Calculated properties

CsCu2RbS2 [P21/m] was studied in HSE06, where its calculated energy gap equals 2.65 eV. As2HfRa [R-3m] was studied in HSE06, where its calculated energy gap equals 0.00 eV. Within HSE06, GeRh6Zn5 [Cmmm] is found to have a calculated energy gap of 0.00 eV. Within r²SCAN, As3NaZn4 [P63/mmc] is found to have a calculated energy gap of 0.06 eV. Within HSE06, InK5Mo4O16 [C2/c] is found to have a calculated energy gap of 5.05 eV. Within r²SCAN+rVV10, Br2Cl2Cs2Cu [Cmce] is found to have a calculated energy gap of 0.93 eV. Within r²SCAN, Pt2Sc3 [R-3] is found to have a calculated energy gap of 0.00 eV. As2PbSn2 [R-3m] was studied in r²SCAN+rVV10, where its calculated energy gap equals 0.00 eV. Experimentally, Cl3V (R-3) has a band gap of 2.08 eV (film, 1 layer, 4.3 K, scanning tunnelling spectroscopy). Cl3V [P-1] was studied in GW (G0W0 from r²SCAN), where its calculated energy gap equals 2.10 eV. F4O2Zn2 [C2/m] was studied in r²SCAN+rVV10, where its calculated energy gap equals 2.82 eV. Within HSE06, NSY2 [P63/mmc] is found to have a calculated energy gap of 0.00 eV. Within r²SCAN, Pd3AuAl4 [R3] is found to have a calculated energy gap of 0.00 eV. C4CoKO4 [C2/c] was studied in HSE06, where its calculated energy gap equals 4.99 eV. Within HSE06, PbRb2S8U3 [R3m] is found to have a calculated energy gap of 2.16 eV. Eu2NiO4 [I4/mmm] was studied in HSE06, where its calculated energy gap equals 0.00 eV. HoO6OsSr2 [C2/m] was studied in HSE06 (remark: 4f levels left out), where its calculated energy gap equals 2.13 eV.